DFT results

HSE06 run on nickel phosphorus trisulfide in C2/m finished: computed min. direct gap = 3.00 eV [experimental value: optical gap 1.8 eV (roughly, the onset of absorption above weak d–d peaks, between 10 and 400 K, by spectroscopic ellipsometry, on a single crystal)]
Boltzmann equation in r²SCAN run on Be2SiO4 in I-4, temperature: 300 finished: average lattice thermal conductivity at 300 K from the Boltzmann transport equation with r2SCAN = 83.19 W m-1 K-1, smallest eigenvalue of the κ_L tensor at 300 K (r2SCAN-BTE) = 78.00 W m-1 K-1, lattice thermal conductivity anisotropy ratio κ_max/κ_min at 300 K (BTE, r2SCAN) = 1.10, average phonon linewidth-to-frequency ratio at 300 K from the Boltzmann transport equation with r2SCAN = 0.33 %, relative coherence contribution to the lattice thermal conductivity at 300 K (BTE, r2SCAN) = 0.13 %
r²SCAN run on cubic magnesium germanide finished: mean atomic volume = 21.5 Å³ per atom
r²SCAN run on Ta₂Ge (tantalum germanide) in P6̄2m finished: formation energy per atom = -0.26 eV per atom
r²SCAN run on Mg₂PbN (magnesium lead nitride) in R3̄m finished: mean atomic volume = 18.6 Å³ per atom
r²SCAN+rVV10 run on BF₆P in P1 finished: formation energy per atom = -2.75 eV per atom
r²SCAN run on Y5Pd2Bi in I4/mcm finished: formation energy per atom = -0.76 eV per atom
r²SCAN+rVV10 run on ZrTiN₂ (zirconium titanium nitride) in R3̄m finished: compression modulus = 275 GPa
r²SCAN+U run on CsCuO (cesium copper oxide) in I4₁/acd finished: shear modulus = 8 GPa, elastic modulus (E) = 21 GPa
perturbation theory (r²SCAN) run on ZrIBr in R3m, temperature: 900, bands: hse06, carriers: holes, doping: 19 finished: electronic contribution to the dielectric constant as entered in AMSET = 10.1
r²SCAN+rVV10 run on La₄As₂O₄S₅ in P1 finished: mass per unit volume = 5.09 g/cm³, decomposition energy ΔE_d (compound minus competing phases) = 31 meV per atom, cohesive energy (E_coh) = 5.70 eV per atom
LDA run on LaSiO in R3̄m finished: mass per unit volume = 5.46 g/cm³, decomposition energy ΔE_d (compound minus competing phases) = 41 meV per atom, density of states at the Fermi level = 0.05 per eV per atom
r²SCAN run on barium nickelate in Pnma, (021) facet, non-spin-polarized finished: surface energy σ = 0.86 J m⁻²
r²SCAN+rVV10 run on Tl2SeS in P4/mbm, temperature: 300 finished: c-axis κ_lat at 300 K from first-principles Boltzmann transport (r²SCAN) = 1.01 W m-1 K-1
r²SCAN run on zinc silicate in I4̄2d finished: electronic dielectric constant = 3.22, lowest Γ-point optical vibrational wavenumber = 104 1/cm, highest phonon frequency at Γ with the non-analytical term correction = 991 1/cm, mean infrared-active phonon frequency = 167 1/cm
HSE06 run on CsCl-type CsF in Pm-3m finished: computed bandgap energy = 8.01 eV [experimental value: CsF (Fm-3m): band gap 10.0 eV]